Calculations on a sheet of CdCl2-type CdBr2 (1-layer-thick film) with PET-MAD-S 1.6+D3(BJ) (machine-learned potential) yield a formation energy from the elements of -1.17 eV per atom.

Calculations on Mo2SeTe3 [Pm, #6] with PBEsol (remark: doubtful: it includes the strain energy of another functional's geometry) yield a formation energy from the elements of -0.29 eV per atom.

Calculations on perovskite SrTaNO2 with WC (remark: doubtful: it includes the strain energy of another functional's geometry) yield a formation energy from the elements of -2.45 eV per atom.

Calculations on Sn4PbGeTe6 [C2/m] with PBEsol (remark: doubtful: it includes the strain energy of another functional's geometry) yield a formation energy from the elements of -0.25 eV per atom.

With PBE, we obtain for CdHgSSe [R3m, #160] a formation energy from the elements of -0.38 eV per atom.

With PET-OMAD-S (machine-learned potential), we obtain for Mg2Zn4SSe5 [P3m1, #156] a formation energy from the elements of -0.86 eV per atom.

With PW91, we obtain for BiSb3Te6 [Cm, #8] (remark: doubtful: it includes the strain energy of another functional's geometry) a formation energy from the elements of -0.14 eV per atom.

Calculations on InB2P3 [Imm2, #44] with PET-OMAD-S (machine-learned potential) yield a formation energy from the elements of -0.14 eV per atom.

With LDA, we obtain for CoIrNi2Si8 [R-3m, #166] (remark: doubtful: it includes the strain energy of another functional's geometry) a formation energy from the elements of -0.53 eV per atom.

With PET-OMat-S (machine-learned potential), we obtain for a sheet of HfPtSe4 a formation energy from the elements of -0.82 eV per atom.

Calculations on HfZrSe2Te2 [Pm, #6] with PBE+D3(BJ) yield a formation energy from the elements of -1.09 eV per atom.

With r²SCAN, we obtain for Zr2Ag [I4/mmm, #139] (remark: doubtful: it includes the strain energy of another functional's geometry) a formation energy from the elements of -0.10 eV per atom.

Calculations on TaNb2Co3Ge2Si [Amm2, #38] with PBEsol yield a formation energy from the elements of -0.54 eV per atom.

With PBEsol, we obtain for W2MoCrC4 [Pmm2, #25] a formation energy from the elements of -0.16 eV per atom.

Experimentally, SiO2 (P3221) has a formation enthalpy of -910.7 kJ/mol, or -3.146 eV/atom (alpha quartz, single crystal, 298.15 K). With PBEsol, we obtain for alpha-quartz SiO2 [P3_221, #154] (remark: doubtful: it includes the strain energy of another functional's geometry) a formation energy from the elements of -2.88 eV per atom.

With PET-MAD-S 1.6 (machine-learned potential), we obtain for BaSr2Pt3Sb3 [R32] a formation energy from the elements of -1.08 eV per atom.

Calculations on Sn2CGe [P63mc] with PBE (remark: doubtful: it includes the strain energy of another functional's geometry) yield a formation energy from the elements of 0.73 eV per atom.

Calculations on Ge2COS [Cc, #9] with PBE yield a formation energy from the elements of -0.15 eV per atom.

With r²SCAN, we obtain for monoclinic InTaO4 a formation energy from the elements of -2.63 eV per atom.

When NbCo3 (phase not stated) is measured, the formation enthalpy is -14.1 kcal/mol (298 K). Calculations on NbCo3 [P63/mmc] with r²SCAN (remark: doubtful: it includes the strain energy of another functional's geometry) yield a formation energy from the elements of -0.01 eV per atom.

Experiment gives YAl3 (P63/mmc) a formation enthalpy of -186 kJ/mol (give or take 0.019, at 298 K, by high-temperature Calvet calorimetry). With PBEsol, we obtain for D019 YAl3 [P6_3/mmc, #194] a formation energy from the elements of -0.46 eV per atom.

With r2SCAN+rVV10, we obtain for HfSnGe4Si2O16 [Cm] (remark: doubtful: it includes the strain energy of another functional's geometry) a formation energy from the elements of -2.38 eV per atom.

With LDA, we obtain for a sheet of r-BN [R3m] (1 layer) a formation energy from the elements of -1.51 eV per atom.

In the lab, GaSe (P-6m2) shows a formation enthalpy of -159 kJ/mol, or -0.824 eV/atom (298 K). Calculations on GaSe [P-6m2] with r2SCAN+D3(BJ) (remark: doubtful: it includes the strain energy of another functional's geometry) yield a formation energy from the elements of -0.68 eV per atom.

With LDA, we obtain for Ti4VCN4 [R3m, #160] (remark: doubtful: it includes the strain energy of another functional's geometry) a formation energy from the elements of -1.77 eV per atom.

With optB88-vdW, we obtain for Ta2AsP [Pc, #7] a formation energy from the elements of -0.69 eV per atom.

As measured, SiC (cubic, beta, F-43m) has a formation enthalpy of -65.3 kJ/mol (298.15 K). With MACE-MPA-0 (machine-learned potential), we obtain for SiC [P6_3/mmc, #194] a formation energy from the elements of 0.62 eV per atom.

Calculations on In5P4As [R3m, #160] with r²SCAN yield a formation energy from the elements of -0.38 eV per atom.

With MACE-MPA-0+D3(BJ) (machine-learned potential), we obtain for In6Te2Se3S [Cm, #8] a formation energy from the elements of -0.43 eV per atom.

With MACE-MPA-0 (machine-learned potential), we obtain for HoScSb2 [R-3m] a formation energy from the elements of -1.02 eV per atom.

Calculations on AlInPAs [Pm, #6] with PBEsol yield a formation energy from the elements of -0.34 eV per atom.

With optB88-vdW, we obtain for Ga4P3N [P-43m] a formation energy from the elements of -0.34 eV per atom.